DFT results

With r²SCAN, we obtain for tetragonal LiTlMgTe2 in I-4m2, #119 a volume of 30.3 Å³/atom.
In experiments on GdIr2 (Fd-3m), the formation enthalpy is -210 kJ/mol (powder, direct synthesis calorimetry). Calculations on C15 GdIr2 with r²SCAN yield an energy of formation of -0.83 eV/atom.
Calculations on tetragonal YFeB in P4/nmm, #129 with r2SCAN+rVV10 (remark: the magnetic order is undecided) yield a net moment of 0.54 μB/atom.
When Cu2ZnSiS4 (wurtz-stannite, Pmn21) is measured, the smallest direct gap is 3.32 eV (300 K). With HSE, we obtain for kesterite-type copper zinc silicon sulfide a theoretical least direct gap of 2.99 eV.
With r²SCAN, we obtain for trigonal Sr3CoO5 in P-3, #147 a largest atomic moment of 2.92 μB, a magnetisation of 0.00 T and a lead of parallel spins over the best other order of -9 meV per magnetic atom.
Calculations on tetragonal ordered Ba0.5Sr0.5F2 in P4/mmm, #123 with r²SCAN yield a net moment of 0.00 μB/atom.
With r2SCAN+rVV10, we obtain for RbAuO in Pnma a volume of 25.7 Å³/atom.
Calculations on Sc3As2 in R-3 with r²SCAN yield a density of 4.68 g/cm³, an energy above competing phases of 70 meV/atom, a cohesive energy of 4.82 eV/atom and a states at Fermi level of 0.61 per eV per atom.
In experiments on AgBaYSe3 (Cmcm), the volume is 26.36 Å³/atom (diffraction). Calculations on orthorhombic AgBaYSe3 in Cmcm, #63 with GGA-PBE yield a volume of 27.5 Å³/atom.
Calculations on orthorhombic Na2CuBi in Cmcm, #63 with r²SCAN yield a net moment of 0.00 μB/atom.
With r2SCAN+rVV10, we obtain for hexagonal Cs3Nb2Cl9 in P63/mmc, #194 a density of 3.71 g/cm³, an energy above competing phases of -13 meV/atom and a cohesive energy of 3.99 eV/atom.
With r²SCAN, we obtain for hexagonal Ti2W3Si3 in P63/mcm, #193 a volume of 14.3 Å³/atom.
With r²SCAN, we obtain for trigonal Be2UN2 in P-3m1, #164 (remark: the magnetic order is undecided) a net moment of 0.38 μB/atom.
In experiments on FeF3 (R-3c), the density is 3.52 g/cm³ (D0_12). Calculations on α-iron(III) fluoride with r2SCAN+U yield a density of 3.66 g/cm³ and an energy above competing phases of -275 meV/atom.
Calculations on orthorhombic KMgFeF6 in Ima2, #46 with r2SCAN+U yield an energy of formation of -3.16 eV/atom.
With r2SCAN with spin-orbit coupling, we obtain for cinnabar mercury telluride in P3121, #152 a spin splitting at the valence edge in r2SCAN of 48 meV, a Rashba coefficient of the valence edge in r2SCAN of 0.60 eV Å, a share of the valence edge's spins on one axis in r2SCAN of 42 %, an overall share of the valence edge's spins on one axis in r2SCAN of 42 % and a spin splitting at the conduction edge in r2SCAN of 3 meV.
With r2SCAN+rVV10, we obtain for hexagonal Hf2Zr3Au3B in P63/mcm, #193 a density of 12.32 g/cm³, an energy above competing phases of 16 meV/atom, a cohesive energy of 6.05 eV/atom and a states at Fermi level of 0.76 per eV per atom.
With GGA-PBE, we obtain for ThBi in Pm-3m a theoretical band gap of 0.00 eV.
With r²SCAN, we obtain for tetragonal SrCoIn5 in P4/mmm, #123 a net moment of 0.00 μB/atom.
With Boltzmann equation in r2SCAN+rVV10, we obtain for trigonal Rb2SnTeO6 in P-31c, #163 (temperature: 300) a mean lattice thermal conductivity at 300 K by the Boltzmann equation in r2SCAN of 2.95 W/(m K).
Calculations on perovskite Mn2CrSbO6 with r2SCAN+U yield a spin polarisation of a current along its best direction of 0.0 %, a largest altermagnetic splitting of 0.00 eV, a mean altermagnetic splitting of 0.000 eV and a lead of the best altermagnetic order over the best other of -2.6 meV per magnetic atom.
Calculations on tetragonal CoPd2Be3 in P4/mmm, #123 with r²SCAN yield an energy of formation of -0.47 eV/atom.
Calculations on tetragonal TlCrCl3 in I4/m, #87 with GGA-PBE yield a density of 4.31 g/cm³, an energy above competing phases of 11 meV/atom and a cohesive energy of 3.12 eV/atom.
With G0W0 from r2SCAN, we obtain for monoclinic HB3O5 in P21, #4 a theoretical least direct gap by G0W0 with spin-orbit coupling of 11.74 eV and a theoretical excess of the least direct gap over the band gap by G0W0 with spin-orbit coupling of 0.34 eV.
With HSE, we obtain for SrLaTcN4 in P21 a theoretical least direct gap of 3.01 eV.
Calculations on orthorhombic TaOsGe in Pnma, #62 with r²SCAN yield a net moment of 0.00 μB/atom.
With r2SCAN+rVV10, we obtain for SrTa2O6 in C2/c a density of 8.33 g/cm³ and a cohesive energy of 7.14 eV/atom.
With a learned potential, on a structure that the potential relaxed and DFT didn't, we obtain for trigonal Li7MgB2N5 in P3m1, #156 a volume by a learned potential, on a structure that it relaxed and DFT didn't of 9.38 Å³ per atom, a formation energy by a learned potential, on a structure that it relaxed and DFT didn't of -0.812 eV per atom and an energy above rivals by a learned potential, on a structure that it relaxed and DFT didn't of 89 meV per atom.
With r2SCAN+U, we obtain for monoclinic Ca2AlMoO6 in P21/c, #14 a density of 4.55 g/cm³ and an energy above competing phases of 8 meV/atom.
With HSEsol, we obtain for rhombohedral MgAl2Se4 in R3m, #160 a theoretical least direct gap of 1.17 eV, a density of 4.04 g/cm³ and an energy above competing phases of 147 meV/atom.
Calculations on ZnCo2S4 in Pnma with r²SCAN yield an energy of formation of -0.47 eV/atom.
With r2SCAN+U, we obtain for Co2O(PO4) in I41/amd a volume of 10.8 Å³/atom.